HSE06 run on Mg2Si in Fm-3m finished: calculated bandgap energy = 0.57 eV [observed: band gap 0.77 eV (cubic)]
OFR2 run on ZrAl3-type InPd3 in I4/mmm finished: calculated bandgap energy = 0.00 eV
HISS+SOC run on Hg3Se2Cl2 in I213, on the lattice of Hg3Te2Cl2 finished: calculated bandgap energy = 3.35 eV [observed: unstrained Hg3Se2Cl2 (I213): band gap 3.2 eV]
HLE16 run on Tl2HgSiSe4 in I-42m, at 2 GPa finished: calculated bandgap energy = 1.72 eV
evGW0@r2SCAN run on ordered Mg0.25Zn0.75Se0.75Te0.25 in P3m1 finished: calculated bandgap energy = 1.99 eV
HSE06 run on InNaTe2 in C2 finished: calculated bandgap energy = 1.43 eV
HSE06 run on CuGeSiP3 in Cm (remark: doubtful) finished: calculated bandgap energy = 0.39 eV
HSE06 run on Li2PdO2 in Immm finished: calculated bandgap energy = 3.19 eV
AM05 run on Co2Mo2W in I4mm finished: calculated bandgap energy = 0.00 eV
GW (G0W0@PBEsol) run on ordered ZnS0.4Se0.2Te0.4 in R3m finished: calculated bandgap energy = 1.20 eV
HSE06 run on Pb2SnSSe2 in P-3m1 finished: calculated bandgap energy = 0.44 eV
LDA run on V2LaSi2C in P4/mmm finished: calculated bandgap energy = 0.00 eV
r2SCAN+rVV10 run on Ti4Hf2CN5 in P3m1 finished: calculated bandgap energy = 0.00 eV
HISS run on GaIr4Fe3 in P4/mmm finished: calculated bandgap energy = 0.00 eV
HSE06 run on Ga2HgS2Se2 in C2, at 3 GPa finished: calculated bandgap energy = 2.27 eV
LC-ωPBE run on CaZrN2 in R-3m, at 3 GPa finished: calculated bandgap energy = 6.27 eV
GW (G0W0@r2SCAN) run on TiCu2Li2S4 in I-42m finished: calculated bandgap energy = 2.81 eV
HSE06 run on SnCoMnTi in F-43m, -1.5% biaxial strain in the (001) plane finished: calculated bandgap energy = 0.92 eV
CAM-B3LYP run on ordered Hf0.5Ti0.5S2 in P2/m finished: calculated bandgap energy = 3.58 eV
rev-vdW-DF2 run on Sb8Te5S7 in Pm finished: calculated bandgap energy = 0.52 eV
HISS run on LaMg2Ca in Immm finished: calculated bandgap energy = 0.00 eV
HSE06+D3(BJ) run on ordered Bi2Te1.5S1.5 in Pmn21, +0.75% shear strain between [010] and [100] finished: calculated bandgap energy = 1.19 eV [observed: unstrained Bi2Te1.5S1.5 (alloy, R-3m): band gap 0.2 eV (ARPES at 10-80 K)]
HSE06 run on Ni2ZrSi2 in I4/mmm, +0.75% uniaxial strain along [001] finished: calculated bandgap energy = 0.00 eV
LDA run on BaAs2Sb in C2/m finished: calculated bandgap energy = 0.00 eV